Computed values

PBE gives Hg5Se2Te3 in C2 (+1.5% biaxial strain in the (001) plane) a calculated band gap of 0.0 eV.
PBEsol predicts that rubidium hexachloroplatinate (Rb2PtCl6) in Fm-3m (on the lattice of K2PtCl6) has a calculated band gap of 1.7 eV.
PBE0@PBE predicts that MoWS4 in P-6m2 (+2% biaxial strain in the (0001) plane) has a calculated band gap of 1.8 eV. Experiment gives unstrained MoWS4 (alloy, P63/mmc) a band gap of 1.4 eV (photoluminescence at ambient conditions).
HSE06@PBE predicts that beta-HGaO2 has a calculated band gap of 5.1 eV. Experimentally, HGaO2 (Pnma) has a band gap of 4.9 eV (nanostructure, UV-vis absorption).
PBEsol gives Ta4CN in P31m (+1% biaxial strain in the (0001) plane) a calculated band gap of 0.0 eV.
SCAN predicts that rock-salt indium antimonide in Fm-3m has a calculated band gap of 0.0 eV. Measurements on InSb (sphalerite, F-43m) find a band gap of 0.17 eV (300 K, direct).
HSE06@PBE gives Al4S3Se3 in P2/m (-0.75% uniaxial strain along [100]) a calculated band gap of 1.3 eV.
HSE06@PBE gives sodium lithium aluminum oxide (NaLiAl2O4) in C2/m (+3.6% shear strain between [001] and [010]) a calculated band gap of 7.4 eV.
PBEsol gives TiVGe2 in R-3m a calculated band gap of 0.0 eV.
PBE0@PBE gives lithium niobium bismuth oxide (Li2NbBiO6) in R3 (-3% biaxial strain in the (0001) plane) a calculated band gap of 3.7 eV.
PBE+D3(BJ) gives ReMo3S5Se3 in Cm (+2.4% biaxial strain in the (100) plane) a calculated band gap of 0.0 eV.
HSE06@PBE predicts that lanthanum aluminate (LaAlO3) in Imma (+3.38% shear strain between [100] and [010]) has a calculated band gap of 6.0 eV. As measured, unstrained LaAlO3 (perovskite, R-3c) has a band gap of 5.6 eV.
LDA (VWN) predicts that intermetallic AuIn3 in P6_3/mmc has a calculated band gap of 0.0 eV.
LDA gives Al2NP in R3m (-0.75% uniaxial strain along [0001]) a calculated band gap of 0.0 eV.
PBE+D3(BJ) predicts that tin cadmium oxide (SnCdO2) in P4mm has a calculated band gap of 0.5 eV.
GW (G0W0 from PBE) gives TiHfSrBaO6 in F-43m a calculated band gap of 4.0 eV.
r²SCAN gives manganese iron telluride (Mn2FeTe3) in R32 (-0.75% biaxial strain in the (0001) plane) a calculated band gap of 0.0 eV.
r²SCAN predicts that tetragonal cesium superoxide (-1% biaxial strain in the (001) plane) has a calculated band gap of 0.0 eV.
PBE+D4 gives AuCsBr2Cl in Cm (at 1.5 GPa) a calculated band gap of 0.0 eV.
HSE06@PBE predicts that orthorhombic tridymite (SiO2) in C2221 (+2% biaxial strain in the (001) plane) has a calculated band gap of 7.2 eV. In the lab, unstrained SiO2 (quartz, P3121) shows a band gap of 9.0 eV (approximate).
HSE06@PBE gives Re2O4Cl5 in P1 a calculated band gap of 2.1 eV.
PBE gives iridium mercury nitride (Ir3HgN) in Pm-3m a calculated band gap of 0.0 eV.
GW (G0W0 from PBE) gives MgZnO2 in P3m1 (-3% biaxial strain in the (0001) plane) a calculated band gap of 3.6 eV. When Mg0.5Zn0.5O (alloy) is measured, the band gap is 4.5 eV (film).
GFN1-xTB (tight binding) gives SnSi5Ge6 in C2 (+2% biaxial strain in the (010) plane, other dimensions held) a calculated band gap of 0.4 eV.